DFT results

TiRu6Al5 (space group Cmmm) was studied in r2SCAN, where its volume per atom equals 13.5 Å3/atom.
Within r2SCAN, Rb2CeTeO6 (space group Fm-3m, cubic) is found to have a volume per atom of 14.9 Å3/atom.
Within r2SCAN, ScPd2Zn2 (space group R-3m) is found to have a volume per atom of 15.5 Å3/atom.
Na2SrAsH (space group P4/mmm, tetragonal) was studied in r2SCAN, where its volume per atom equals 21.2 Å3/atom.
Within r2SCAN, YMnCo3B (space group P6/mmm) is found to have a volume per atom of 12.9 Å3/atom.
In3CrCl6 (space group R-3c, rhombohedral) was studied in r²SCAN+U+rVV10, where its volume per atom equals 27.8 Å3/atom.
Within r2SCAN, NiPt2Zn4 (space group R-3m, rhombohedral) is found to have a volume per atom of 14.7 Å3/atom.
TiTe5 (space group Cmcm, orthorhombic) was studied in r²SCAN+rVV10, where its volume per atom equals 31.9 Å3/atom.
Within r²SCAN+rVV10, SrLaAgTe3 (space group C2/m, monoclinic) is found to have a volume per atom of 33.4 Å3/atom.
Within r2SCAN, Y2WMnSi2C (space group Cm, monoclinic) is found to have a volume per atom of 16.9 Å3/atom.
EuNiGe2 (space group Cmcm) was studied in r2SCAN, where its volume per atom equals 18.7 Å3/atom.
Within r2SCAN, V2IrPd3 (space group Pmm2, orthorhombic) is found to have a volume per atom of 14.2 Å3/atom.
Within r2SCAN, Ba2MgPoO6 (space group Fm-3m, cubic) is found to have a volume per atom of 14.3 Å3/atom.
LaZr4Se8 (space group R-3m) was studied in r²SCAN+rVV10, where its volume per atom equals 26.7 Å3/atom.
Within r2SCAN, Pt3Au2Ga2 (space group R-3m, rhombohedral) is found to have a volume per atom of 16.5 Å3/atom.
Within r2SCAN, GdAuOS (space group P2221, orthorhombic) is found to have a volume per atom of 21.9 Å3/atom.
When C8H18O12U (P-1) is measured, the volume is 10.12 Å³/atom (293 K, diffraction). C8H18O12U (space group P-1) was studied in r²SCAN+rVV10, where its volume per atom equals 9.2 Å3/atom.
Experimentally, Ba2Mg3Al (P63/mmc) has a volume of 29.41 Å³/atom (293 K, diffraction). Within r2SCAN, Ba2Mg3Al (space group R-3m) is found to have a volume per atom of 31.6 Å3/atom.
Within r2SCAN, CaRu2B2 (space group I4/mmm, tetragonal) is found to have a volume per atom of 15.5 Å3/atom.
Within r²SCAN+U, La2FeSnO6 (space group R-3, rhombohedral) is found to have a volume per atom of 13.2 Å3/atom.
Within r2SCAN, ZrCuIn (space group P63mc, hexagonal) is found to have a volume per atom of 19.0 Å3/atom.
Within r2SCAN, SrMnSbF (space group P4/nmm, tetragonal) is found to have a volume per atom of 22.1 Å3/atom.
Y8GeBi3Te4 (space group R-3m, rhombohedral) was studied in r²SCAN+rVV10, where its volume per atom equals 29.4 Å3/atom.
Sr2CrSbO6 (space group P21/c, monoclinic) was studied in r²SCAN+U, where its volume per atom equals 12.2 Å3/atom.
Within r2SCAN, Ag6Au5Ga (space group Immm) is found to have a volume per atom of 17.3 Å3/atom.
Within r²SCAN+U, FrNiInF6 (space group Imma, orthorhombic) is found to have a volume per atom of 17.1 Å3/atom.
Ca2Zn4GeSi3 (space group P-4m2) was studied in r2SCAN, where its volume per atom equals 18.2 Å3/atom.
Within r2SCAN, Ba2DyTaO6 (space group Fm-3m, cubic) is found to have a volume per atom of 15.1 Å3/atom.
Experimentally, NbRh (P4/mmm) has a volume of 15.38 Å³/atom (diffraction). NbRh (space group P4/mmm) was studied in r2SCAN, where its volume per atom equals 15.6 Å3/atom.
VMn3Ir12 (space group P4/mmm, tetragonal) was studied in r2SCAN, where its volume per atom equals 13.9 Å3/atom.
Within r2SCAN, Ca4Pd5P5 (space group Cmcm, orthorhombic) is found to have a volume per atom of 18.6 Å3/atom.
Within r2SCAN, Ba3In4Al2 (space group C2/m) is found to have a volume per atom of 34.6 Å3/atom.